DFT results

Compound; Space group; Case; Functional; Calculated band gap [eV]; experimental value
Mg2GeZnO4; Pmm2; -; DFT-HSE06; 2.28; -
CdZr2N; R-3m; fixed MgZr2N cell; HISS; 0.00; -
IrPtCu6; P4/mmm; -; DFT-HSE06; 0.00; -
sphalerite (ZnS); -; -; DFT (LDA); 1.90; band gap = 3.6 eV (sphalerite, at Γ)
Mg4SSe3; Amm2; -; DFT-r2SCAN; 3.34; -
Na2Ca2AsP; P-4m2; -; GW (G₀W₀@PBE); 2.51; -
Hf2ZrTiN4; P4mm; -; HISS; 0.00; -
Ag3O; P-31m; -; optB88-vdW; 0.00; -
TiNbCoSi2; I-4m2; at p = 2.5 GPa; DFT-r2SCAN; 0.00; -
M-YTaO4; C2/c; uniaxial strain ∥ [100]: +2%; MS1; 4.54; unstrained YTaO4 (C2/c): band gap = 5.0 eV (transmittance)
BaSrSn; F-43m; -; HSE12; 0.87; -
Si2CGe; P-4m2; -1.5% uniaxial deformation along [100], cell otherwise fixed; GFN1-xTB (tight binding); 0.20; -
KNaZn2Bi2; P4mm; -; AM05; 0.00; -
ScAl3N4; Amm2; at p = 5 GPa; DFT-r2SCAN; 3.34; -
MgCdSSe; Pmm2; -; DD-RSH-CAM; 3.12; -
BaSnN2; P4/nmm; fixed BaTiN2 cell; HISS; 1.50; -
Ba2NI; P6_3/mmc; at p = 0.5 GPa; HISS+SOC; 2.33; -
BaAg2SiS2Te2; C2; +2.4% (001) biaxial strain; r2SCAN-L; 1.20; -
LaBN2; R-3m; -; TASK; 4.53; -
MgRh2AgB; P4/mmm; -; AM05; 0.00; -
CaZn2P2; P-3m1; uniaxial strain ∥ [11-20]: +1.5%; DFT-r2SCAN; 0.94; -
CdIn4P4Se; R3m; shear strain of +3.6% between the [1-100] and [11-20] directions; GW (G₀W₀@r2SCAN); 1.10; -
beta-LiAl; -; +2.25% (110) biaxial strain; DFT-HSE06; 0.00; unstrained LiAl (NaTl type, Fd-3m): band gap = 0 eV (metallic, no gap)
Ag2Hg2P2Se5S3; P1; -; PBEsol+D3(BJ); 0.97; -
NaCaCO3F; P-6m2; -; GW (G₀W₀@r2SCAN); 6.89; -
MoSnS3Se; C2/m; -; DFT-HSE06; 0.00; -
KVOBr3Cl; P1; +0.75% biaxial strain in the (001) plane; optPBE-vdW; 0.74; -
MgCoB; P4/nmm; -; DFT (LDA); 0.00; -
Hg2Be4S3Se3; P3m1; -; DFT-HSE06; 2.00; -
Co3Ga2Ge; Cmmm; shear strain of +1.2% between the [100] and [001] directions; DFT-HSE06; 0.00; -
CdMg3TeSSe2; Amm2; -; MGGAC; 2.48; -
rhombohedral LaFeO3; -; uniaxial strain ∥ [0001]: -2%; DFT (LDA); 0.00; -